We ran WC on PdNiSb (110) (space group F4̄3m) (6.2 Å thick layer) and found that its work function is 4.63 eV.
When W substituting for Mn in MnAl12 (space group Im-3) (1 in 4) is calculated with r²SCAN-L (remark: doubtful: it includes the strain energy of another functional's geometry), the substitution energy is 0.30 eV.
We ran DFT-LDA on a Pd_{Y} center in M-YTaO₄ (space group C2/c) (1/4 substitution) and found that its net spin moment of the cell is 1 μB and its largest spin moment on one atom is 0.557 μB.
When undoped HgS (P3121) is measured, the band gap is 2.0 eV (red form). We ran ωB97X on a Cd_{Hg} center (4-fold site) in HgS (space group Pmn2₁) (1/12 substitution) and found that its calculated widest gap near the Fermi level is 5.565 eV and its calculated gap between filled and empty levels is 5.565 eV.
We ran GGA-PBEsol on K₂SnBr₄ (110) (space group C2/m) (8.1 Å thick layer) and found that its ionization energy is 5.83 eV.
When Pd₅Se (100) (space group C2/m) (7.7 Å thick layer) is calculated with r²SCAN+SOC, the density of states within about 0.2 eV of the Fermi level is 0.876 states/eV per atom.
As measured, ZrS2 (P-3m1) has an ionisation energy of 6.9 eV (single crystal, (001) face, photoemission threshold). When ZrS₂ (100) (space group P2₁/m) (14.4 Å thick layer) is calculated with HSE, the ionization energy is 6.59 eV.
We ran HSE on Ti₄In₃ (101̄0) (space group P6₃/m) (13.8 Å thick layer) and found that its work function is 3.68 eV.